Simulation summary

Crystal & Space group & System & Functional & Remark & Result & measured \\
\hline
orthorhombic ordered Sn$_{0.0625}$Si$_{0.3125}$Ge$_{0.625}$ & Imm2 & - & DFT (LDA) & - & calculated energy gap 0.00 eV & - \\
monoclinic ordered Al$_{0.5}$Ga$_{0.5}$As(010) & Cm & 9.9 Å thick & DFT-PBE & - & E$_{vac}$ − E$_{CBM}$ 3.88 eV & - \\
L12 AuAg$_{3}$(111) & - & 9.6 Å thick & PET-OMAD-S (machine-learned potential) & - & γ$_{surf}$ 0.99 J/m^2 & - \\
aluminum arsenide(110) & - & 14.1 Å thick & DFT-PBE & - & E$_{vac}$ − E$_{CBM}$ 4.37 eV & AlAs (F-43m): electron affinity 3.5 eV (300 K) \\
monoclinic LaScSi$_{2}$O$_{7}$ & C2 & point defect N$_{\mathrm{O}}$ (site 3 of 4), 7.14% N-doped & DFT-PBEsol & - & calculated widest gap in the density of states around E$_{F}$ 2.821 eV; calculated E$_{LUMO}$ − E$_{HOMO}$ 0.686 eV & - \\
tetragonal AuGa$_{2}$ & I4/mcm & - & DFT-PBE & - & mass per unit volume 9.959 g/cm3; nearest-neighbor distance averaged over all atoms 2.658 angstrom; a 6.333 angstrom; c-axis length 5.595 angstrom; mean nearest-neighbour (NN) distance of gallium for a coordination number of 15 3.178 angstrom & - \\
trigonal tellurium(0001) & - & 21.9 Å thick & PBEsol+D3(BJ) & doubtful & γ$_{surf}$ 0.82 J/m^2 & - \\
GaAl4Sb5 & Imm2 & - & revTPSS & doubtful: it includes the strain energy of another functional's geometry & enthalpy of formation -0.09 eV per atom & - \\
hexagonal tungsten carbide & P$\bar{6}$m2 & point defect Mo$_{\mathrm{W}}$, 5.56% Mo-doped & DFT-PBE & - & a 2.920 angstrom; c-axis length 2.845 angstrom; mean dopant–neighbour distance over the 6 closest atoms 2.209 angstrom; atomic volume change ΔΩ/Ω$_{0}$ -0.060 % & - \\
ecandrewsite (zinc metatitanate) & - & Ti-site vanadium, 1 out of 8 & DFT-PBEsol & - & net spin magnetization integrated over the cell 1 μB; maximum local spin moment 0.681 μB & - \\
MgSn2Ge3O6 & Pmm2 & - & rVV10 & - & enthalpy of formation -1.48 eV per atom & - \\
monoclinic ScGaAl$_{2}$N$_{4}$ & Pm & point defect C$_{\mathrm{N}}$ (next to 3 Al and 1 Sc), biaxially strained by +3% in the (010) plane ({11-20} in parent hexagonal indices), 1 out of 16 replaced & DFT-PBEsol & - & ΔE$_{sub}$ 4.16 eV & - \\
monoclinic Ba$_{2}$SrTi$_{3}$O$_{9}$ & Pm & neutral point defect V$_{\mathrm{Ba}}$ (site 1 of 2), 30-atom simulation cell & DFT-r2SCAN & - & calculated widest gap in the density of states around E$_{F}$ 2.286 eV; calculated E$_{LUMO}$ − E$_{HOMO}$ 0.000 eV & - \\
Ga2PAs & C2/m & (001) surface, 13.6 Å film & SCAN & - & calculated energy gap 0.00 eV & bulk Ga2PAs (alloy, F-43m): band gap 2.0 eV (300 K) \\
elpasolite Rb$_{2}$NaYF$_{6}$ & - & point defect Zr$_{\mathrm{Y}}$, 1 out of 4 & DFT-r2SCAN & - & ΔE$_{sub}$ 3.25 eV & - \\
chalcopyrite magnesium silicon arsenide & - & - & HSE06@PBE & - & calculated widest gap in the density of states around E$_{F}$ 1.791 eV; calculated E$_{LUMO}$ − E$_{HOMO}$ 1.791 eV & optical gap 1.83 eV (at an unstated temperature) \\
wurtz-stannite Li$_{2}$CdSnS$_{4}$ & - & point defect Se$_{\mathrm{S}}$ (site 2 of 3), 1 out of 16 & DFT-PBE & - & a 8.068 angstrom; b-axis lattice constant 7.071 angstrom; c-axis length 6.616 angstrom; mean dopant–neighbour distance over the 4 closest atoms 2.578 angstrom; atomic volume change ΔΩ/Ω$_{0}$ 0.866 % & - \\
tetragonal Fe$_{2}$CoNi(110) & P4/mmm & 4.1 Å thick & DFT-PBEsol & - & γ$_{surf}$ 2.25 J/m^2 & - \\
triclinic HgMgZnSe$_{3}$ & P1 & - & DFT-PBEsol & - & mixing energy relative to HgZn$_{2}$Se$_{3}$ and HgMg$_{2}$Se$_{3}$ in the Imm2 structure 5.230 meV atom⁻¹ & - \\
orthorhombic CsRbPt$_{3}$S$_{4}$ & Fmm2 & - & DFT-PBEsol & - & mass per unit volume 6.698 g/cm3; nearest-neighbor distance averaged over all atoms 2.624 angstrom; a 6.401 angstrom; b-axis lattice constant 10.87 angstrom; c-axis length 13.28 angstrom; mean nearest-neighbour (NN) distance of cesium for a coordination number of 17 3.796 angstrom & - \\
tetragonal Si$_{2}$CGe(110) & I$\bar{4}$2d & 8.8 Å thick & rev-vdW-DF2 & doubtful: it includes the strain energy of another functional's geometry & γ$_{surf}$ 1.67 J/m^2 & - \\
RuNiAl6 & P-6m2 & - & DFT (LDA) & - & elastic modulus C$_{33}$ 297.6 GPa; elastic modulus C$_{44}$ 54.76 GPa; Poisson's ratio (Hill) 0.355; longitudinal wave speed c$_{L}$ in a polycrystal 6.568 km/s; aggregate shear-wave velocity V$_{S}$ 3.113 km/s; θ$_{D}$ from elastic constants 428.6 K & - \\
cubic ScTaFe$_{2}$(110) & Fm$\bar{3}$m & 4.3 Å thick & DFT-r2SCAN & doubtful: it includes the strain energy of another functional's geometry & γ$_{surf}$ 2.31 J/m^2 & - \\
indium phosphide(110) & - & 10.4 Å thick & HSE06@PBE & - & valence band maximum below the vacuum level 5.57 eV & ionisation energy 5.69 eV ((110) face, photothreshold) \\
trigonal YAgSe$_{2}$ & P3m1 & - & PET-OMAD-S+D3(BJ) (machine-learned potential) & without LO-TO splitting & ω$_{max}$(Γ) 221 cm-1 & - \\
orthorhombic TiVSi$_{4}$ & Amm2 & - & DFT-PBE & - & enthalpy of formation -0.42 eV per atom & - \\
tetragonal NiCu & P4/nmm & - & WC & - & Fermi-level density of states 1.296 states/eV per atom; ⟨v$_{F}$⟩ 2.256 10⁵ m/s; DOS spin polarization near E$_{F}$ -63.94 %; maximum local spin moment 0.376 μB & - \\
Zr2Se3S & Cm & sheet, 2 layers & PBE+D3(BJ) & - & nearest-neighbor distance averaged over all atoms 2.616 angstrom; separation of the outermost nuclei along the surface normal 9.236 angstrom; average layer-to-layer distance 5.997 angstrom & - \\
zirconium monochloride & - & sheet & DFT-r2SCAN & - & work function Φ 3.78 eV & - \\
cubic strontium hexaboride(110) & Pm$\bar{3}$m & 14.8 Å thick & DFT-PBEsol & - & γ$_{surf}$ 3.05 J/m^2 & - \\
rhombohedral ordered Hg$_{0.5}$Zn$_{0.5}$S(11$\bar{2}$0) & R3m & 6.0 Å thick & HSE06@PBE & - & valence band maximum below the vacuum level 6.59 eV & - \\
BaSb2O6 & P-31m & - & MACE-MPA-0 (machine-learned potential) & - & V/N 16.4 Å^3/atom & volume 15.59 Å³/atom (294 K, diffraction) \\